| formula | space group | lab value | theory | result |
|---|---|---|---|---|
| beta-SrSi2 | - | formation enthalpy -120.9 kJ/mol (298 K, Knudsen effusion mass spectrometry and weight loss) | the RPA on formation and cohesion (on PBEsol's orbitals) | RPA cohesive energy 3.76 eV/atom; RPA energy of formation ΔEf -0.36 eV/atom |
| ScBC | P63/mmc | - | the RPA on formation and cohesion (on PBEsol's orbitals) | RPA cohesive energy 6.01 eV/atom; RPA energy of formation ΔEf -0.65 eV/atom |
| Li5 Sn2 | R-3m | - | the RPA on formation and cohesion (on PBEsol's orbitals) | RPA cohesive energy 2.37 eV/atom |
| As2 Cd1 Sr2 | Cmc21 | - | the RPA on formation and cohesion (on PBEsol's orbitals) | RPA cohesive energy 2.98 eV/atom |
| Ba1 Sn1 | Cmcm | - | the RPA on formation and cohesion (on PBEsol's orbitals) | RPA cohesive energy 3.23 eV/atom |
| Ca2 N3 P1 | Cmce | - | the RPA on formation and cohesion (on PBEsol's orbitals) | RPA cohesive energy 4.64 eV/atom; RPA energy of formation ΔEf -1.16 eV/atom |
| Ga1 Li3 Sn2 | I41/amd | - | the RPA on formation and cohesion (on PBEsol's orbitals) | RPA cohesive energy 2.55 eV/atom |